DFT results

## rhombohedral KTiS2 (R-3m)
HSE06 results
maximum absolute local magnetic moment on Ti (atomic-sphere integration): 0.82 Bohr magnetons

## orthorhombic TiAu4 (Immm)
HSE06 results
maximum absolute local magnetic moment on Ti (atomic-sphere integration): 0.73 Bohr magnetons

## cubic Pd3VSe4 (P-43m)
HSE06 results
maximum absolute local magnetic moment on V (atomic-sphere integration): 0.45 Bohr magnetons
maximum absolute local magnetic moment on Pd (atomic-sphere integration): 0.26 Bohr magnetons

## cubic K2CuFeCl6 (Fm-3m)
HSE06 results
maximum absolute local magnetic moment on Fe (atomic-sphere integration): 4.04 Bohr magnetons

## trigonal KCrW2O8 (P-3m1)
HSE06 results
maximum absolute local magnetic moment on Cr (atomic-sphere integration): 2.41 Bohr magnetons

## tetragonal BaNdMn2O5 (P4/mmm)
HSE06 results
remark: 4f moments left out
maximum absolute local magnetic moment on Mn (atomic-sphere integration): 3.71 Bohr magnetons

## orthorhombic Ba2FeInO5 (Cmc21)
HSE06 results
maximum absolute local magnetic moment on Fe (atomic-sphere integration): 3.71 Bohr magnetons
maximum absolute local magnetic moment on O (atomic-sphere integration): 0.24 Bohr magnetons

## tetragonal Ba2Cu3ScO6 (P4/mmm)
HSE06 results
maximum absolute local magnetic moment on Cu (atomic-sphere integration): 0.67 Bohr magnetons

## CoMn(PO4)2 (P1)
HSE06 results
maximum absolute local magnetic moment on Mn (atomic-sphere integration): 3.29 Bohr magnetons
maximum absolute local magnetic moment on Co (atomic-sphere integration): 3.12 Bohr magnetons
maximum absolute local magnetic moment on O (atomic-sphere integration): 0.11 Bohr magnetons

## Rb2MgVF6 (Fm-3m)
HSE06 results
maximum absolute local magnetic moment on V (atomic-sphere integration): 2.31 Bohr magnetons

## monoclinic Mg2CrSbO6 (P21/m)
HSE06 results
maximum absolute local magnetic moment on Cr (atomic-sphere integration): 2.47 Bohr magnetons

## trigonal Cs3KMn2Br9 (P-3m1)
HSE06 results
maximum absolute local magnetic moment on Mn (atomic-sphere integration): 4.31 Bohr magnetons

## orthorhombic MgMn2V2O8 (Amm2)
HSE06 results
maximum absolute local magnetic moment on Mn (atomic-sphere integration): 4.16 Bohr magnetons

## monoclinic TlAg2SrCl8 (P2/m)
HSE06 results
maximum absolute local magnetic moment on Ag (atomic-sphere integration): 0.21 Bohr magnetons
maximum absolute local magnetic moment on Cl (atomic-sphere integration): 0.14 Bohr magnetons

## monoclinic Na3Fe2SnO6 (C2)
HSE06 results
maximum absolute local magnetic moment on Fe (atomic-sphere integration): 4.05 Bohr magnetons
maximum absolute local magnetic moment on O (atomic-sphere integration): 0.14 Bohr magnetons

## monoclinic Ba3InAl2O8 (C2/m)
HSE06 results
maximum absolute local magnetic moment on O (atomic-sphere integration): 0.42 Bohr magnetons

## Ba3SrCo4O12 (Pm)
HSE06 results
maximum absolute local magnetic moment on Co (atomic-sphere integration): 0.99 Bohr magnetons

## CsAgFeF6 (Pnma)
HSE06 results
maximum absolute local magnetic moment on Fe (atomic-sphere integration): 4.09 Bohr magnetons
maximum absolute local magnetic moment on Ag (atomic-sphere integration): 0.62 Bohr magnetons
maximum absolute local magnetic moment on F (atomic-sphere integration): 0.20 Bohr magnetons

## CoSc2TiO6 (R3)
HSE06 results
maximum absolute local magnetic moment on Co (atomic-sphere integration): 2.58 Bohr magnetons

## rhombohedral Mn5O8 (R-3m)
HSE06 results
maximum absolute local magnetic moment on Mn (atomic-sphere integration): 4.28 Bohr magnetons
measured: Mn5O8 (C2/m): ordered moment = 3.8 μB (for Mn, 9 K, neutron powder diffraction)

## KCoPO4·H2O (Pc)
HSE06 results
maximum absolute local magnetic moment on Co (atomic-sphere integration): 2.62 Bohr magnetons

## SrCoP2O7 (P21/c)
HSE06 results
maximum absolute local magnetic moment on Co (atomic-sphere integration): 2.60 Bohr magnetons

## monoclinic LiCrV2O7 (C2)
HSE06 results
maximum absolute local magnetic moment on Cr (atomic-sphere integration): 2.40 Bohr magnetons

## tetragonal Ag4ZrF10 (I4/m)
HSE06 results
maximum absolute local magnetic moment on Ag (atomic-sphere integration): 0.35 Bohr magnetons
maximum absolute local magnetic moment on F (atomic-sphere integration): 0.19 Bohr magnetons